Ba2Bi2S5 (C2/m) was studied in hybrid DFT (HSE06), where its average volume per atom equals 30.1 Å^3/atom.
A 2D form of TaSnSSe3 (No. 6) (2-layer-thick film) was studied in r2SCAN+rVV10, where its calculated electronic band gap equals 0.00 eV.
A neutral niobium vacancy in ferroelectric LiNbO3 (40-atom cell, chemical potentials of the pure elements) was studied in DFT (PBEsol), where its formation enthalpy equals 17.53 eV.
Within hybrid DFT (HSE06), Mg4Si3GeP2As6 (No. 1) is found to have a calculated electronic band gap of 1.88 eV.
Within SevenNet-0+D3(BJ) (machine-learned potential), rhombohedral KNbO3 (R3m) is found to have an average volume per atom of 13.3 Å^3/atom. Experiment gives KNbO3 (P4mm) a volume of 12.98 Å³/atom (diffraction).
Within HSE03, the (100) surface of Y8FeGa2 (C2/m) (8.5 Å film) is found to have a work function Φ of 3.06 eV.
Within DFT (LDA), neutral silicon on the tin site in Si2GeSn (No. 164) (32-atom cell, chemical potentials of the pure elements) (remark: doubtful: it includes the strain energy of another functional's geometry) is found to have a formation enthalpy of 0.09 eV.
Cs substituting for Rb in RbGaPH (P3m1) (1 in 9) was studied in DFT (r2SCAN), where its substitution energy E_sub equals 0.11 eV.
Within MS-PBEl, a (10-10)-oriented film of Be2Re (~11 Å thick, outermost Be replaced by Ga) is found to have a density of states N(E) averaged over approximately EF ± 0.2 eV of 0.420 states/eV per atom.
Within hybrid DFT (HSE06), orthorhombic LaInO3 (Pnma) is found to have a calculated largest gap near EF of 4.308 eV and a calculated E_gap (HOMO-LUMO) of 4.308 eV.
Within hybrid DFT (HSE06), the (010) surface of Ga2Al2NP3 (No. 8) (7.3 Å thick film) is found to have an ionization potential of 6.04 eV.
KAuCl2 (P63/mmc) was studied in DFT (PBEsol), where its bulk modulus B0 equals 11 GPa.
Indium on a lattice site in hcp Ag (substituted fraction x = 1/36) was studied in GAM (remark: doubtful: it includes the strain energy of another functional's geometry), where its substitution energy E_sub equals -0.48 eV.
Within vdW-DF-cx, MnRhNiAl (No. 216) (remark: doubtful: it includes the strain energy of another functional's geometry) is found to have an E_form of -0.47 eV per atom.
Within vdW-DF2, a 2D form of Ti3Te2 (No. 139) (2-layer-thick film) is found to have a work function Φ of 4.32 eV.
Ba3As2O2Se6 (No. 164) was studied in hybrid DFT (HSE06), where its CBM effective mass equals 0.33 m0.
Zr8SnSi3Ge4 (No. 8) was studied in DFT (PBEsol), where its average volume per atom equals 18.4 Å^3/atom.
Within MACE-MPA-0 (machine-learned potential), the (11-20) surface of Mn2Fe5Co (No. 187) (4.9 Å thick film) is found to have a surface formation energy of 2.58 J m⁻².
Within PBEsol+U, LiFeAl2O6 (No. 12) (remark: not the ground state) is found to have a calculated largest gap near EF of 1.477 eV and a calculated E_gap (HOMO-LUMO) of 1.477 eV.
A cobalt atom occupying a nickel lattice site (site 2 of 3) in Ni8In2Bi (No. 123) (substituted fraction x = 1/32) was studied in DFT (r2SCAN), where its substitution energy E_sub equals 0.35 eV.
Within r2SCAN+SOC, the (010) surface of Y5HfP6 (No. 12) (17.6 Å thick film) is found to have a density of states N(E) averaged over approximately EF ± 0.2 eV of 0.178 states/eV per atom.
The (100) surface of NbPd (No. 12) (13.6 Å thick film) was studied in DFT (LDA), where its density of states N(E) averaged over approximately EF ± 0.2 eV equals 0.965 states/eV per atom.
Mg2AlGa3Te8 (C2) was studied in DFT (LDA) (remark: doubtful: it includes the strain energy of another functional's geometry), where its E_form equals -0.44 eV per atom.
A lutetium atom occupying a titanium lattice site (8-fold site) in D88 Ti5Si3 (substituted fraction x = 1/20) was studied in mBEEF (remark: doubtful: it includes the strain energy of another functional's geometry), where its substitution energy E_sub equals 1.84 eV.
Within MS0, the (0001) surface of YBiO3 (No. 148) (9.8 Å thick film) is found to have a surface formation energy of 0.87 J m⁻².
Within BEEF-vdW, the (110) surface of VSnO4 (No. 109) (13.9 Å thick film) (remark: doubtful: it includes the strain energy of another functional's geometry) is found to have a surface formation energy of 0.68 J m⁻².
The (10-10) surface of La6AlSb2 (No. 189) (7.3 Å thick film) was studied in rMS-RPBEl, where its density of states N(E) averaged over approximately EF ± 0.2 eV equals 1.692 states/eV per atom.
Within EAM (force field), CoNi2Cu (No. 139) is found to have a bulk modulus B0 of 168 GPa.
Pd2AgAuZn (No. 63) was studied in hybrid DFT (HSE06), where its average volume per atom equals 15.7 Å^3/atom.
CaTa2Ru3 (No. 123) was studied in DFT (r2SCAN), where its elastic stiffness coefficient c33 equals 216.3 GPa, its elastic stiffness coefficient c44 equals 67.25 GPa, its Poisson's ratio (Hill) equals 0.261, its longitudinal sound velocity vl (polycrystalline) equals 4.785 km s⁻¹, its transverse acoustic velocity vT in polycrystalline form equals 2.722 km s⁻¹ and its elastic-constant Debye temperature TD equals 349.3 K.
Within MACE-MPA-0 (machine-learned potential), Sc2HfIn3 (No. 123) is found to have an elastic stiffness coefficient c44 of 60.43 GPa, a Poisson's ratio (Hill) of 0.262, a longitudinal sound velocity vl (polycrystalline) of 4.193 km s⁻¹, a transverse acoustic velocity vT in polycrystalline form of 2.382 km s⁻¹ and an elastic-constant Debye temperature TD of 280.5 K.
Within PET-MAD-S 1.6+D3(BJ) (machine-learned potential), a neutral Rb vacancy (site 1 of 2) in Rb2Po3 (Cc) (30-atom cell, Rb-rich) is found to have a formation enthalpy of 2.60 eV.